First-principles data

Q: What does rev-vdW-DF2 give for brunogeierite (iron(II) orthogermanate)?
A: The net spin moment is 1.14 μB per atom.

Q: What does rVV10 give for YNi2B2C (space group I4/mmm)?
A: The net spin moment is 0.00 μB per atom.

Q: What does rVV10 give for MnPS3 (manganese thiophosphate) (space group C2/m, #12) (remark: in its own antiferromagnetic order)?
A: The net spin moment is 0.00 μB per atom.

Q: What does rev-vdW-DF2 give for half-Heusler titanium cobalt antimonide (space group F-43m, #216)?
A: The net spin moment is 0.00 μB per atom.

Q: What does PBEsol give for Li2EuGeS4 (space group I-42m, #121)?
A: The net spin moment is 0.87 μB per atom.

Q: What does r²SCAN give for perovskite europium manganite?
A: The net spin moment is 0.57 μB per atom.

Q: What does PBE+D3 give for YbB6 (ytterbium hexaboride) (space group Pm-3m, #221)?
A: The net spin moment is 0.00 μB per atom.

Task: estimate the HSEsol result for CeNi2Al3 intermetallic (space group P6/mmm, #191) (remark: in its own antiferromagnetic order).
Answer: net spin moment 0.00 μB per atom

Task: estimate the LDA result for CsCl-type HfRh.
Answer: net spin moment 0.00 μB per atom

Q: What does revTPSS give for Yb2Ti2O7 (space group Fd-3m)?
A: The net spin moment is 0.18 μB per atom.

Task: estimate the optB88-vdW result for Mn3Si (trimanganese silicide) (space group Fm-3m, #225) (remark: in its own antiferromagnetic order).
Answer: net spin moment 0.00 μB per atom

Measurements on ZnCr2Se4 (Fd-3m) find a saturation moment per atom of 0.8571 μB (spinel, 2 K, magnetisation).
Q: What does PBE give for zinc chromium selenide (ZnCr2Se4) (space group Fd-3m, #227)?
A: The net spin moment is 0.86 μB per atom.